First-principles data

Calculations on α-cadmium chromate with r2SCAN yield an atomic volume of 14 Å³/atom. Experiment gives CdCrO4 (Cmcm) a volume of 14.29 Å³/atom (diffraction).